{"formula": "HfSe3", "sg": "Cmcm", "xc": "HSE06+D3", "atomic volume [Å3/atom]": 24.0}
{"formula": "copper zinc silicon selenide", "sg": "Pmn21, #31", "case": "pressure: 1.5 GPa", "xc": "HSE12", "calculated Eg (direct) [eV]": 2.157, "median photon energy of the optical transitions [eV]": 6.577, "experiment": "Cu2ZnSiSe4 (wurtz-stannite, Pmn21) at ambient pressure: smallest direct gap 2.35 eV (300 K)"}
{"formula": "tetragonal copper cadmium germanium selenide", "case": "-2.4% strain applied along the [110] axis", "xc": "DFT (r2SCAN)", "strain averaged over the two transverse directions [%]": 0.803}
{"formula": "C52H32N6", "sg": "P-1, #2", "case": "pressure: 1 GPa", "xc": "HSE06+D3(BJ)", "remark": "doubtful: the cell isn't fully relaxed", "calculated Eg (direct) [eV]": 2.314}
{"formula": "intermetallic TaNb6", "sg": "I4/mmm, #139", "xc": "HISS", "DOS within ~0.2 eV of EF [states/eV per atom]": 1.126}
{"formula": "intermetallic TaCu", "sg": "P4/mmm, #123", "xc": "DFT (r2SCAN)", "atomic volume [Å3/atom]": 14.8}
{"formula": "LaZrN2 (lanthanum zirconium nitride)", "sg": "P4/mmm, #123", "xc": "DFT (r2SCAN)", "B0 [GPa]": 180}
{"formula": "Co2HfSi2 (cobalt hafnium silicide)", "sg": "I4/mmm, #139", "xc": "DFT (r2SCAN)", "formation energy from the elements [eV atom⁻¹]": -0.71}
{"formula": "intermetallic Pd2CuIn", "sg": "P4/mmm, #123", "xc": "DFT (r2SCAN)", "density ρ [g/cm3]": 10.61, "mean nearest-neighbour (NN) spacing [Å]": 2.750, "lattice parameter along the a axis [Å]": 4.066, "lattice parameter c [Å]": 3.704, "mean Pd-site bond distance (CN = 12) [Å]": 2.792}
{"formula": "NiIr2Si2", "sg": "P-3m1", "xc": "DFT (r2SCAN)", "lowest optical-branch frequency at the BZ center (negative for an imaginary mode) [1/cm]": 115.3}
{"formula": "Sc2Ir4SnGe (scandium iridium tin germanide)", "sg": "P4/nmm, #129", "xc": "DFT (r2SCAN)", "elastic stiffness c44 [GPa]": 92.89, "ν_VRH": 0.308, "aggregate compressional wave velocity VP [km/s]": 4.876, "polycrystalline transverse sound velocity [km/s]": 2.569, "Debye temperature derived from elastic moduli [K]": 340.6}
{"formula": "Hf2TlC", "sg": "P63/mmc", "case": "-1.5% uniaxial strain along [0001]", "xc": "DFT (PBEsol)", "atomic volume [Å3/atom]": 17.2}
{"formula": "In3GaAl3P7 (indium gallium aluminum phosphide)", "sg": "R3m, #160", "case": "-1% biaxial strain parallel to (0001)", "xc": "hybrid DFT (HSE06)", "perpendicular strain ε⊥ along the (0001) normal [%]": 0.542}
{"formula": "MoCo3Si4 (molybdenum cobalt silicide)", "sg": "R3, #146", "xc": "OFR2", "calculated band gap Eg [eV]": 0.00}
{"formula": "ordered Ga0.25Sc0.75N", "sg": "Imm2, #44", "xc": "GAM", "electron effective mass m* [m_0]": 0.31}
{"formula": "C4H12Cl2CoN20", "sg": "P4nc, #104", "case": "pressure: 4 GPa", "xc": "DFT (r2SCAN)", "atomic volume [Å3/atom]": 8.8, "experiment": "C4H12Cl2CoN20 (P4nc) at ambient pressure: volume 10.23 Å³/atom (153 K, diffraction)"}